First-principles data

r2SCAN+rVV10 run on CsOsO4 (Pbcn), (110) surface (remark: perhaps lowered by a distortion) finished: E_surf = 0.2 J m⁻²
DFT-r2SCAN run on LiCu3HfS4 (#215) finished: net magnetization = 0.0 Bohr magnetons per atom
r2SCAN+U run on Cu2Ni2TeO6 (#12) finished: enthalpy of formation = -1.0 eV per atom
DFT-r2SCAN run on Ti5Ru8Ge3 (Pm-3m), interstitial O finished: O binding energy (one added atom) = 0.84 eV, ΔV_rel(O_i) = 9.8 Å³, change in total magnetic moment of the cell on adding one O atom = 0.00 μ_B
DFT-HSE06 run on zinc disulfide (#113) finished: enthalpy of formation = -0.5 eV per atom
DFT-r2SCAN run on TlTa4Sb11O32 (#1) finished: volumetric mass density = 7.18 g/cc, decomposition energy ΔEd (compound minus competing phases) = 36 meV per atom, cohesive energy of the solid = 5.07 eV per atom
DFT-r2SCAN run on Zr7C6 (#148), copper dissolved at low concentration finished: solution enthalpy ΔH_sol of copper = 2.11 eV, copper solution energy E_sol at saturation = 2.28 eV, change in supercell volume due to one Cu atom = 9.4 Å³, excess of the dissolution enthalpy at saturation over its element-referenced value = 0.17 eV
r2SCAN+D4 run on Ge8Se7S (#2) finished: volumetric mass density = 5.12 g/cc, decomposition energy ΔEd (compound minus competing phases) = 20 meV per atom
DFT-r2SCAN run on Pb2Pd2O7 (Fd-3m), (111) surface finished: E_surf = 0.8 J m⁻²
DFT-PBEsol run on NaMg3Pt2Ga2 (P3m1) finished: G-modulus = 33 GPa, Young's modulus of elasticity = 86 GPa
DFT-r2SCAN run on CaAl2O4 (P21/m), (101) surface finished: E_surf = 1.4 J m⁻²
DFT-r2SCAN run on Nb3Cu2Ag2 (Fmmm) finished: enthalpy of formation = 0.1 eV per atom
r2SCAN+rVV10 run on titanium dioxide-B(110) slab finished: E_surf = 0.9 J m⁻²; vs expt.: TiO2 (rutile, P42/mnm): mean surface energy 2.2 J/m² (anhydrous surface)
r2SCAN+rVV10 run on BaLa11 (#164) (remark: the magnetic order is undecided) finished: maximum on-site magnetic moment = 0.21 μ_B, saturation magnetization = 0.01 T, magnitude of the spin polarization at the Fermi level = 8 %, energy change from FM to the most stable non-FM ordering = 3 meV per magnetic atom
DFT-r2SCAN run on MnGeN2 (Pna21), (110) surface finished: E_vac − E_VBM = 4.3 eV
DFT-r2SCAN run on Al3BC(11-20) slab (#185) finished: E_vac − E_VBM = 3.8 eV
r2SCAN+rVV10 run on W9S16 (#63) finished: bulk elastic modulus = 59 GPa
a Pourbaix diagram (r2SCAN, with tabulated energies of ions and oxides) run on TcSi23O44(BO3) (#1), pH: 7 finished: energy above the Pourbaix hull at pH = 7 and E = 1.23 V = 0.24 eV per atom, fraction of non-O, non-H atoms dissolved or released as gas at pH 7 and 1.23 V = 100 %, volume ratio of oxygen-containing solid products to the parent phase at pH 7 and 1.23 V = 0.0
DFT-r2SCAN run on AlZr6N4 (Cmcm) finished: volumetric mass density = 6.61 g/cc, decomposition energy ΔEd (compound minus competing phases) = 51 meV per atom, cohesive energy of the solid = 6.68 eV per atom, N(EF) = 0.37 per eV per atom
DFT-HSE06 run on rock-salt gallium nitride (#225) finished: valence-band Nv*K* at the HSE06 level = 26.9, mh* in the lightest direction (HSE06) = 0.60 mₑ, HSE06 hole effective mass along the heaviest direction = 0.60 mₑ, min[E_VB1(k) − E_VB2(k)] for the top two valence bands near the VBM (HSE06) = 1.08 eV, assured valence-band Fermi surface complexity factor Nv*K* from HSE06 = 26.9, assured hole density-of-states effective mass (HSE06) = 5.40 mₑ
r2SCAN+rVV10 run on Nb5V7O30(100) slab (#6) (remark: a learned potential puts a cut that couldn't be used 0.18 J/m² lower) finished: electron affinity at the semilocal level = 7.24 eV, ionization potential (semilocal DFT) = 9.05 eV
DFT-r2SCAN run on Na3GaSiO5 (#33) finished: G-modulus = 35 GPa, Young's modulus of elasticity = 90 GPa
DFT-r2SCAN run on Hf2In2N(0001) slab (#164) finished: workfunction = 4.1 eV
r2SCAN+rVV10 run on In2Cr3Cl8 (#164) (remark: the magnetic order is undecided) finished: net magnetization = 0.9 Bohr magnetons per atom
DFT-r2SCAN run on LaAl3Te6 (I422) finished: net magnetization = 0.0 Bohr magnetons per atom
DFT-r2SCAN run on Al3VN4 (#194) finished: clamped-ion permittivity ε∞ computed with the r2SCAN functional = 9.73
DFT-r2SCAN run on Pd5B(11-1) slab (#14) (remark: on (11−1), C next to Pd, O to B and Pd) finished: r2SCAN energy of CO2 fragments coadsorbed on neighboring sites = -0.93 eV
DFT-r2SCAN run on Sc3Ti3N5 (#8) finished: G-modulus = 152 GPa, Young's modulus of elasticity = 366 GPa
DFT-r2SCAN run on Sr3TeO6 (R-3) finished: EST (electron) = 0.57 eV, separation between the self-trapped electron level and the bottom of the conduction band = 2.01 eV, electron self-trapping energy at a metal or metalloid site = 0.57 eV
HSE06+D3 run on Sn3WTe3Se2 (#7) finished: volumetric mass density = 7.69 g/cc, decomposition energy ΔEd (compound minus competing phases) = 59 meV per atom
optB86b-vdW run on Sb18IF53 (P1) finished: volume per atom = 17 Å³ per atom
DFT-r2SCAN run on YCuS2 (#62) finished: volume per atom = 21 Å³ per atom; vs expt.: volume 21.06 Å³/atom (diffraction)